Calculated properties

We ran HSE06 on BaSrH4 (space group P4/mmm) and found that its computed minimum direct energy gap is 2.03 eV and its computed fundamental gap including spin–orbit effects is 1.70 eV. We ran r²SCAN+rVV10 on ScPuBr4 (space group P-1) and found that its computed minimum direct energy gap is 0.23 eV and its computed fundamental gap including spin–orbit effects is 0.07 eV. When C11H7BF9N3 (space group P21) is calculated with HSE06, the computed minimum direct energy gap is 5.10 eV and the computed fundamental gap including spin–orbit effects is 5.10 eV. We ran HSE06 on K3Pm2DyTe6 (space group C2/m) (remark: 4f levels left out) and found that its computed minimum direct energy gap is 2.50 eV, its computed fundamental gap including spin–orbit effects is 1.58 eV and its computed lowest direct energy gap with spin–orbit effects is 2.38 eV. When K2OsBr4Cl2 (space group C2/m) is calculated with HSE06, the computed minimum direct energy gap is 1.58 eV. When Ag2Cu3Cl8 (space group C2/m) is calculated with r²SCAN+U, the computed minimum direct energy gap is 0.28 eV. When K2TlNpBr6 (space group P21/c) is calculated with HSE06, the computed minimum direct energy gap is 3.72 eV. We ran HSE06 on KY2NbO6 (space group C2/m) and found that its computed minimum direct energy gap is 5.37 eV and its computed fundamental gap including spin–orbit effects is 5.35 eV. When InGaSnO5 (space group P2/m) is calculated with GW (G0W0 from r²SCAN), the computed minimum direct energy gap is 3.82 eV, the quasiparticle residue at the top of the valence band is 0.77, the quasi-particle pole strength at the conduction band bottom is 0.84, the computed fundamental gap including spin–orbit effects is 3.81 eV and the computed lowest direct energy gap with spin–orbit effects is 3.82 eV. When Sr2LuNbO6 double perovskite is calculated with HSE06, the computed minimum direct energy gap is 4.88 eV, the computed fundamental gap including spin–orbit effects is 4.83 eV and the computed lowest direct energy gap with spin–orbit effects is 4.83 eV. In experiments on Li2SrTa2O7 (I4/mmm), the band gap is 3.9 eV (powder, diffuse reflectance). In experiments on Li2SrTa2O7 (Cmcm), the optical gap is 3.9 eV (roughly, at an unstated temperature, by diffuse reflectance, on a powder). We ran GW (G0W0 from r²SCAN) on Li2SrTa2O7 (space group I4/mmm) and found that its computed minimum direct energy gap is 4.78 eV, its quasiparticle residue at the top of the valence band is 0.76, its quasi-particle pole strength at the conduction band bottom is 0.82, its computed fundamental gap including spin–orbit effects is 4.24 eV and its computed lowest direct energy gap with spin–orbit effects is 4.72 eV. When HfTiRh2Bi2 (space group Pm) is calculated with HSE06, the computed minimum direct energy gap is 1.26 eV, the computed fundamental gap including spin–orbit effects is 1.18 eV and the computed lowest direct energy gap with spin–orbit effects is 1.21 eV.